Simulation summary

## CoPtNi2Si4 (Pm), biaxially strained by +1.2% in the (001) plane
GFN1-xTB (tight binding) results
remark: doubtful: it relaxed to a cell whose proportions differ from the given one's by over 8%
energy relative to the unstrained structure: 2.226 meV atom⁻¹
mean biaxial stress (tension positive): 2.111 GPa

## PbGeBr4 (C2/m)
DFT (PBE) results
remark: doubtful
conduction-band effective mass: 0.38 m_e

## rocksalt RbI
r2SCAN meta-GGA results
enthalpy of formation: -1.85 eV/atom
experiment: formation enthalpy = -330 kJ/mol (298 K, thermochemical table)

## CrAsO4 (Cmcm)
r2SCAN meta-GGA results
remark: not the ground state
mh* (harmonic average over directions): 2.158 m_e
maximum local spin moment: 2.854 μ_B

## AlRuN2 (R-3m)
PET-MAD-S 1.6 (machine-learned potential) results
frequency of the lowest Γ-point optical mode (negative values denote imaginary frequencies): 149.8 cm^-1

## 10H-ZnS, +4.5% [0001] uniaxial strain
PET-MAD-S 1.6 (machine-learned potential) results
energy relative to the unstrained structure: 14.01 meV atom⁻¹
uniaxial tensile stress (negative in compression): 5.210 GPa

## WS3 (Pm-3m), +3% biaxial strain in the (001) plane
SevenNet-0 (machine-learned potential) results
cell volume per atom: 26.4 Å³ per atom

## gamma-CuCl, relaxed from R3m
DFT (PBEsol) results
cell volume per atom: 18.5 Å³ per atom
experiment: volume = 19.90 Å³/atom (diffraction)

## ordered MoS1.75Se0.25 (P3m1), at 4 GPa
GFN1-xTB (tight binding) results
remark: doubtful: it relaxed to a cell whose proportions differ from the given one's by over 8%
mh* (harmonic average over directions): 0.918 m_e

## cubic PbTiO3 (Pm-3m), optimized from Pm-3m input geometry
AM05 results
theoretical energy gap: 1.56 eV

## MoReS2Se2 (P3m1)
WC results
density of electronic states g(E) within roughly 0.4 eV on either side of the Fermi level: 0.457 states/eV per atom
spin polarization around the Fermi energy: 6.35 %
maximum local spin moment: 0.266 μ_B

## NaSb (Fd-3m)
DFT (PBE) results
density of electronic states g(E) within roughly 0.2 eV on either side of the Fermi level: 0.576 states/eV per atom

## ordered Cd0.8Hg0.2Te (Cm)
MACE-MPA-0+D3(BJ) (machine-learned potential) results
enthalpy of formation: -0.30 eV/atom

## Zr4MgAlC2 (P-6m2)
DFT (PBE) results
density of electronic states g(E) within roughly 0.2 eV on either side of the Fermi level: 0.619 states/eV per atom

## PbBr2, nanosheet
r2SCAN meta-GGA results
electron affinity: 4.11 eV

## In3GaAl2N6 (P3m1), biaxially strained by -2.4% in the (11-20) plane
HSE06@PBE results
theoretical smallest direct gap: 1.738 eV